First-principles data

γ2-Al8Mn5 / r2SCAN / energy of formation: -0.18 eV per atom [measured: formation enthalpy -40.8 kcal/mol (298 K)]
CsCrBr3 (cesium chromium tribromide) [C2/c, #15] / r2SCAN+U+rVV10 / energy of formation: -1.46 eV per atom
AgK2CsI4 [Cmcm, #63] / r2SCAN+rVV10 / energy of formation: -1.35 eV per atom
AuCs6H5 [C2/m, #12] / r2SCAN+rVV10 / energy of formation: -0.27 eV per atom
BiPmRb2S4 [P2/m, #10] / r2SCAN+rVV10 / energy of formation: -1.54 eV per atom
PdBaNaH3 [P63/mmc, #194] / r2SCAN / energy of formation: -0.51 eV per atom
VSiAs [P4/nmm] / r2SCAN / energy of formation: -0.46 eV per atom
CuAgBr2 [Cm, #8] / r2SCAN+rVV10 / energy of formation: -0.32 eV per atom
AuPdY [I4mm, #107] / r2SCAN / energy of formation: -0.89 eV per atom
MgCeRbBr6 [P-31c, #163] / r2SCAN+U / energy of formation: -2.01 eV per atom
Zn8AuCu2 [Imm2, #44] / r2SCAN / energy of formation: -0.08 eV per atom
Cu3Ba2LiO6 [Fmmm, #69] / r2SCAN / energy of formation: -1.69 eV per atom
GaPt5 [Cmmm, #65] / r2SCAN / energy of formation: -0.30 eV per atom
C16H20CoN14 [P-1, #2] / r2SCAN+rVV10 / energy of formation: 0.00 eV per atom
SnCa2S3 [P-3m1, #164] / r2SCAN / energy of formation: -1.74 eV per atom
KH2SeI [Pmma, #51] / r2SCAN+rVV10 / energy of formation: -0.64 eV per atom
C9H14N4O [P-1, #2] / r2SCAN+rVV10 / energy of formation: -0.12 eV per atom
In4MgLa5 [P4/mmm, #123] / r2SCAN / energy of formation: -0.54 eV per atom
Ba3V2O18P4 [P-1, #2] / r2SCAN / energy of formation: -2.81 eV per atom
Ga2CuIr4Ni [P4/mmm, #123] / r2SCAN / energy of formation: -0.20 eV per atom
K2NiPt3O6 [R-3m] / r2SCAN+U / energy of formation: -1.08 eV per atom
Sc7La [Fm-3m, #225] / r2SCAN / energy of formation: 0.10 eV per atom
Ni3FeY2P4 [P-4m2, #115] / r2SCAN / energy of formation: -1.00 eV per atom
Sn2Pd6Ca3 [Im-3m, #229] / r2SCAN / energy of formation: -0.71 eV per atom
Zn3Au4 [R-3m, #166] / r2SCAN / energy of formation: -0.17 eV per atom
MnTl3Br5 [I4/mcm, #140] / r2SCAN+U+rVV10 / energy of formation: -1.04 eV per atom
Co6MnHf2 [Fmmm, #69] / r2SCAN / energy of formation: -0.22 eV per atom
ZrTiCo2Ir2Zn2 [P-4m2] / r2SCAN / energy of formation: -0.51 eV per atom
TaNb3Mo8 [Immm] / r2SCAN / energy of formation: -0.13 eV per atom
RbNp2F8 [C2/m] / r2SCAN / energy of formation: -3.95 eV per atom
AuAgTe2S2 [P2/c, #13] / r2SCAN+rVV10 / energy of formation: -0.03 eV per atom
alpha-Al11La3 / r2SCAN / energy of formation: -0.41 eV per atom [measured: formation enthalpy -574 kJ/mol, or -0.4249 eV/atom (powder, direct calorimetry)]